Calculated properties

With SCAN, we obtain for Cs2HI (P4/mbm) an orientationally averaged effective hole mass (harmonic average) of 3.663 mₑ.
Calculations on GaAlPSb (R3m) with PBE (remark: doubtful: the gap is so narrow that the bands may be inverted) yield an electron band mass of 0.14 mₑ.
Calculations on the (010) surface of Fe3Co (Cmmm) (8.1 Å film) with SevenNet-0 (machine-learned potential) yield a γ_surf of 1.6 J/m2.
Calculations on the (001) facet of CdSb (cadmium antimonide) (Pbca) (8.5 Å thick layer) with revPBE yield an E_vac − E_VBM of 4.3 eV.
Calculations on Ag10SbPS8 (Cm) with r2SCAN yield a V/N of 21 A^3/atom.
With PBE, we obtain for an isolated sheet of GeSSe (remark: doubtful) an electron affinity of 5.5 eV.
Calculations on the (100) surface of Ag2ZnSiSe4 (I-4) (9.0 Å film) with optB88-vdW (remark: doubtful: it includes the strain energy of another functional's geometry) yield a γ_surf of 0.6 J/m2.
With SevenNet-l3i5 (machine-learned potential), we obtain for Zn₂SeTe (P4̄m2) a second-order elastic constant C44 of 30.06 GPa, a Hill-averaged Poisson ratio of 0.324, an isotropic aggregate V_P of 3.873 km/s, an aggregate shear-wave velocity V_S of 1.977 km/s and an elastic-constant Debye temperature T_D of 221.2 K.
With PBEsol, we obtain for the (010) facet of Ga₃AsN₂ (Cmc2₁) (8.9 Å thick layer) an E_vac − E_VBM of 5.3 eV.
With PBE, we obtain for the (100) facet of alpha-PbO2-type tin dioxide (9.6 Å thick layer) a theoretical smallest direct gap of 1.117 eV. In experiments on SnO2 (Pbcn), the band gap is 3.79 eV (film, (100) face, optical transmittance).
Calculations on corundum-type vanadium sesquioxide with AM05 yield a highest spin moment of any atom of 1.036 μ_B. Measurements on it find an ordered moment of 1.2 μB (for V).
Calculations on MgAl intermetallic (P2/m) with MACE-MPA-0 (machine-learned potential) yield a V/N of 20 A^3/atom.